DFT results

Task: estimate the rev-vdW-DF2 result for super-tetragonal BiFeO3 (-1.2% [110] uniaxial strain).
Answer: volume 13.1 Å³/atom
Measurements on unstrained BiFeO3 (R3c) find a volume of 12.47 Å³/atom (295 K, diffraction).

Task: estimate the Stillinger-Weber (force field) result for Cd3HgTe4 (Pmm2).
Answer: volume 33.9 Å³/atom

Q: What does vdW-DF2 give for C7H3F2As (P21/m) (at 4 GPa)?
A: The volume is 11.3 Å³/atom.

Task: estimate the PET-OMat-S (machine-learned potential) result for Nb8Co (Fmmm) (at 4 GPa).
Answer: volume 17.1 Å³/atom

Task: estimate the PBEsol result for Ga4Al3N2As5 (R3m).
Answer: volume 19.1 Å³/atom

Q: What does r²SCAN give for In2GaBNP3 (P1, no. 1) (ε_biax = +1% in the (010) plane)?
A: The volume is 17.8 Å³/atom.

Task: estimate the BEEF-vdW result for CaMgSb (I4/mmm, no. 139).
Answer: volume 27.4 Å³/atom

Task: estimate the PBEsol result for Sc2Pd3Ag (P4mm).
Answer: volume 16.8 Å³/atom

Q: What does PET-OMat-S (machine-learned potential) give for Cd2WNbN4 (P-6m2) (at 2.5 GPa)?
A: The volume is 11.7 Å³/atom.

Q: What does LDA give for Ge2N2O (Cmc2_1, no. 36) (-2% [010] uniaxial strain)?
A: The volume is 13.1 Å³/atom.
Experimentally, unstrained Ge2N2O (Cmc21) has a volume of 13.68 Å³/atom (diffraction).

Q: What does r2SCAN+D3(BJ) give for Ca2Al2S2Se3 (P-3m1, no. 164)?
A: The volume is 24.5 Å³/atom.

Q: What does PBEsol give for Fe6AlGaB (P-6, no. 174) (NSP calculation)?
A: The volume is 10.3 Å³/atom.